Simulation summary

When RbPS2 (space group Cc, #9) is calculated with DFT (PBEsol) (remark: doubtful), the hole effective mass (harmonic mean over directions) is 1.469 m₀.

We ran DFT (r2SCAN) on Ag3CuCl4 (space group I-42m, #121) (biaxially strained by +3.6% in the (100) plane) (remark: without LO-TO splitting) and found that its ω_max(Γ) is 232 cm^-1.

When HfTaPd10 (space group C2/m, #12) is calculated with DFT (r2SCAN), the mean atomic volume is 15.4 Å³ per atom.

We ran DFT (PBEsol) on WPdSi2 (space group P4/mmm) (remark: without LO-TO splitting) and found that its ω_max(Γ) is 346 cm^-1.

We ran MACE-MPA-0 (machine-learned potential) on Ca2IrCuN2 (space group Pmmm, #47) and found that its mean atomic volume is 16.1 Å³ per atom.

We ran DFT (LDA) on Mg2SeTe (space group R-3m) and found that its calculated VBM–CBM gap is 0.41 eV.

We ran RPA@r2SCAN on Ca3GaN3 (space group P4/mmm, #123) and found that its formation enthalpy is -0.75 eV/atom.

When BeZnTe2 (space group R3m, #160) is calculated with DFT (PBEsol), the calculated VBM–CBM gap is 1.65 eV.

When LaCo2Al2B (space group P4/mmm) is calculated with DFT (r2SCAN), the mean atomic volume is 15.3 Å³ per atom.

We ran PET-OMat-S (machine-learned potential) on FeCoSn2Si2 (space group C2) and found that its formation enthalpy is 0.01 eV/atom.

We ran hybrid DFT (HSE06) on BaBi2ZrO6 (space group R-3, #148) (external pressure of 3 GPa) and found that its calculated VBM–CBM gap is 3.74 eV.

When GeSi7 (space group R3) is calculated with DFT (r2SCAN), the elastic stiffness constant C33 is 185.8 GPa, the elastic stiffness constant C44 is 73.28 GPa, the ν (Hill average) is 0.178, the empirical Vickers hardness estimate is 11.03 GPa, the longitudinal sound velocity v_l (polycrystalline) is 7.880 km/s and the shear sound speed (polycrystalline) is 4.932 km/s.

When beta-Cu2HgI4 (space group I-42m, #121) (uniaxially strained by -3% along [001]) is calculated with MACE-MPA-0+D3(BJ) (machine-learned potential), the wavenumber of the lowest-lying optical phonon at the Brillouin zone centre (negative if imaginary) is 32.64 cm^-1.

We ran EV93 on MgAl2Se4 (space group I-42m, #121) and found that its effective mass of electrons is 0.24 m₀.

We ran AK13 on Cs2Sb2STe3 (space group P1, #1) and found that its one-third of the trace of the high-frequency dielectric tensor is 5.003 and its long-wavelength refractive index n_∞ averaged over polarisation directions is 2.237.

When NbO2F (space group Cc, #9) is calculated with HSE06+D3(BJ), the formation enthalpy is -2.84 eV/atom.

We ran DFT (r2SCAN) on Cu2CaGeSe4 (space group I-42m) and found that its hole effective mass (harmonic mean over directions) is 0.750 m₀.

We ran OFR2 on W2Ti3C5 (space group P-6m2, #187) and found that its average DOS within approximately ±0.2 eV of the Fermi level is 0.570 states/eV per atom, its spin polarisation in the vicinity of the Fermi level is 25.49 % and its largest single-site spin moment (m_max) is 0.311 Bohr magnetons.

When In4HgSeTe2 (space group P2/m, #10) (external pressure of 2 GPa) is calculated with HSEsol (remark: doubtful: differences from other cells or methods may come from unequal k-meshes, smearings or other settings), the average DOS within approximately ±0.2 eV of the Fermi level is 0.322 states/eV per atom.

As measured, CdSe (P63mc) has a volume of 28.05 Å³/atom (diffraction). When wurtzite CdSe is calculated with DFT (LDA), the mean atomic volume is 27.1 Å³ per atom.

We ran DFT (r2SCAN) on Cs2KRbAu2P2 (space group Pm) (remark: doubtful) and found that its ε(0) is 13.0.

When CdZn2Te3 (space group P31m) is calculated with DFT (PBEsol), the wavenumber of the lowest-lying optical phonon at the Brillouin zone centre (negative if imaginary) is 34.33 cm^-1.

As measured, unstrained LaInO3 (Pnma) has a volume of 13.97 Å³/atom (295 K, diffraction). When LaInO3 (space group P6_3/mmc, #194) (biaxially strained by +1.2% in the (0001) plane) is calculated with DFT (r2SCAN), the mean atomic volume is 15.9 Å³ per atom.

When CsHF (space group C2/m) (-1.5% uniaxial strain along [100]) is calculated with CAM-B3LYP, the calculated lowest direct bandgap is 10.35 eV.

We ran hybrid DFT (HSE06) on ordered In0.4Al0.6P (space group I-4m2, #119) (remark: without LO-TO splitting) and found that its ω_max(Γ) is 456 cm^-1.

We ran r2SCAN+D3(BJ) on SrLu2Se4 (space group Fd-3m) (remark: doubtful: it includes the strain energy of another functional's geometry) and found that its formation enthalpy is -2.10 eV/atom.

We ran DFT (PBEsol) on YScPdZn (space group Amm2, #38) and found that its ν (Hill average) is 0.397, its longitudinal sound velocity v_l (polycrystalline) is 4.109 km/s, its shear sound speed (polycrystalline) is 1.697 km/s and its θ_D from elastic constants is 209.8 K.

When Ag2ZnSnS3Se (space group Cm, #8) is calculated with DFT (r2SCAN) (remark: without LO-TO splitting), the ω_max(Γ) is 331 cm^-1.

When Ti2AuNiAl2 (space group P-6m2, #187) is calculated with EAM (force field), the modulus of rigidity (Hill average) is 22.20 GPa, the VRH Young's modulus is 61.48 GPa, the elastic stiffness constant C11 is 122.4 GPa, the elastic stiffness constant C12 is 77.39 GPa, the elastic stiffness constant C13 is 54.89 GPa and the elastic stiffness constant C33 is 184.1 GPa.

We ran MACE-MPA-0 (machine-learned potential) on TiRu2RhAl2 (space group Cmmm, #65) (uniaxially strained by -1.2% along [010]) (remark: without LO-TO splitting) and found that its ω_max(Γ) is 326 cm^-1.

We ran N12 on FeCo4Pd (space group P2/m, #10) and found that its magnetic moment is 1.57 μB per atom.

When LaNi3Ag2 (space group Cmmm, #65) is calculated with DFT (PBEsol), the mean atomic volume is 16.3 Å³ per atom.